{"compound": "Mn7SiO12", "space_group": "I41/acd", "method": "HSE06", "atomic volume [Å^3/atom]": 10.4, "expt.": "volume 10.19 Å³/atom (diffraction)"}